PBE gives tetragonal Rb2PdCl4 in P4/mmm, No. 123 a density of 2.88 g/cm^3, an E_hull (compound itself excluded from the hull) of -54 meV per atom and a cohesive energy (E_coh) of 3.00 eV/atom. PBE gives tetragonal ErCrO4 in I41/amd, No. 141 an atomic volume of 13.2 A^3/atom. In experiments on it, the volume is 12.84 Å³/atom (diffraction). PBE gives orthorhombic FeRhGe in Pnma, No. 62 a density of 9.43 g/cm^3, an E_hull (compound itself excluded from the hull) of 115 meV per atom, a cohesive energy (E_coh) of 5.03 eV/atom and a N(E_F) of 0.80 per eV per atom. PBE predicts that Eu2O(O2)2 in P-3m1 has a largest site-resolved magnetic moment of 6.19 Bohr magnetons, a J_s of 1.38 T, a spin polarization ratio at the Fermi energy (absolute value) of 100 % and an E(lowest non-FM order) − E(FM) of 4 meV per magnetic atom.